According to r²SCAN, Sc4Ge3 [I-43d] has a bulk modulus of 87 GPa.
According to Boltzmann equation in r²SCAN, with Au's mass set to 63.5, Y3Au3Sb4 [I-43d] (temperature: 300, mass of: Au, mass: 63.5) has a mean lattice thermal conductivity at 300 K by the Boltzmann equation in r2SCAN, with one element's mass changed of 1.87 W/(m K), a lattice thermal conductivity in its best direction at 300 K by the Boltzmann equation in r2SCAN, with one element's mass changed of 1.87 W/(m K), a lattice thermal conductivity in its worst direction at 300 K by the Boltzmann equation in r2SCAN, with one element's mass changed of 1.87 W/(m K), a ratio of the best direction's lattice thermal conductivity to the worst's at 300 K by the Boltzmann equation in r2SCAN, with one element's mass changed of 1.00, a mean lattice thermal conductivity with one isotope of each element at 300 K by the Boltzmann equation in r2SCAN, with one element's mass changed of 1.95 W/(m K) and a mean width of the phonons, as a share of their frequency, at 300 K by the Boltzmann equation in r2SCAN, with one element's mass changed of 1.56 %.
At the r²SCAN level, zinc tungstate [P2/c] shows a bulk modulus of 161 GPa. Experimentally, ZnWO4 (P2/c) has a bulk modulus of 145 GPa (wolframite, powder, high-pressure x-ray diffraction).
According to HSE06, AgCuZnSnTe4 [I-4] (temperature: 300) has a lattice thermal conductivity along c at 300 K by the Boltzmann equation in HSE06 of 2.86 W/(m K).
According to r²SCAN, Ca3Ag4Ga4 [Immm] (no spin) has a volume of 21 Å³ per atom.
According to r²SCAN, with independent particles, Ba9In3O2 [P-3m1] has a film's extinction coefficient k at 193 nm of 0.96 and a film's refractive index n at 193 nm of 0.74.
According to HSE06, TiGe7O16 [Immm] has a net moment of 0.0 μB per atom.
At the HSE06+D3 level, LiInTe2 [I-42d] (temperature: 300) shows a lattice thermal conductivity along c at 300 K by the Boltzmann equation in HSE06 of 4.50 W/(m K).
According to Boltzmann equation in the hybrid HSE06, double perovskite barium manganese tungstate [Fm-3m] (temperature: 300) (remark: without scattering by spins) has a mean lattice thermal conductivity at 300 K by the Boltzmann equation in HSE06 of 3.79 W/(m K), a lattice thermal conductivity in its worst direction at 300 K by the Boltzmann equation in HSE06 of 3.79 W/(m K) and a ratio of the best direction's lattice thermal conductivity to the worst's at 300 K by the Boltzmann equation in HSE06 of 1.00.
At the r²SCAN level, ThMnAl [Imma] shows a bulk modulus of 73 GPa.
According to r²SCAN, Sc6CAs2 [P21/c] has a bulk modulus of 82 GPa.
According to r²SCAN+rVV10, a (100)-oriented surface of galenobismutite (PbBi2S4) has a surface energy of 0.4 J/m².
At the HSE06+D3 level, AgZn2AlTe4 [I-42m] shows an energy of formation of -0.5 eV per atom.
At the anisotropic Eliashberg theory in r²SCAN level, ZrNbC2 [R-3m] (spin-orbit: if heavy) shows a superconducting temperature by anisotropic Eliashberg theory in r2SCAN, with any correction for spin-orbit coupling of 6.8 K.
According to strained cells' stresses (r²SCAN+rVV10), Rb2MgTe2 [Ibam] has a longitudinal modulus, as AMSET was given it of 28 GPa.
According to r²SCAN, Mn3N [P6322] has a computed band gap of 0.0 eV.
At the r²SCAN level, Co4MnS8 [F-43m] (temperature: 300) shows a share of the heat-carrying phonons' scattering that is by four-phonon collisions at 300 K by the Boltzmann equation in r2SCAN of 4.0 % and a free path beyond which half of the heat is carried at 300 K by the Boltzmann equation in r2SCAN of 96.5 nm.
According to DD-RSH-CAM with spin-orbit coupling, K2Zn3SiAs4 [C222] has a computed excess of the least direct gap over the band gap by DD-RSH-CAM of 0.00 eV.
According to r²SCAN+rVV10, BaSbSe2F [P-1] has a shear modulus of 15 GPa and a Young's modulus of 37 GPa.
According to HSE06, CuZn2AlTe4 [I-42m] has a computed least direct gap of 2.15 eV, a density of 5.36 g/cm³ and an energy above competing phases of 1 meV/atom.
At the r²SCAN level, a (121)-oriented surface of β-TiCu3 shows a work function of 4.3 eV.
At the G0W0 from r²SCAN level, brookite TiO2 [Pbca] (gap: G0W0, wavelength: 589, thickness: 500) shows a computed band gap by G0W0 to which the spectrum is moved of 3.97 eV. When it is measured, the band gap is 3.2 eV (brookite, direct).
According to r²SCAN+rVV10, Y3ThBi4 [Cmmm] has a shear modulus of 37 GPa and a Young's modulus of 94 GPa.
According to r²SCAN, zirconium disulfide [P-3m1] has an electron-phonon coupling λ with 0.1 electrons per atom in r2SCAN of 0.36, a logarithmic mean energy of the phonons that couple with 0.1 electrons per atom in r2SCAN of 20.1 meV, a superconducting temperature by anisotropic theory with 0.1 electrons per atom in r2SCAN of 0.6 K and a superconducting temperature with 0.1 electrons per atom in r2SCAN of 0.5 K.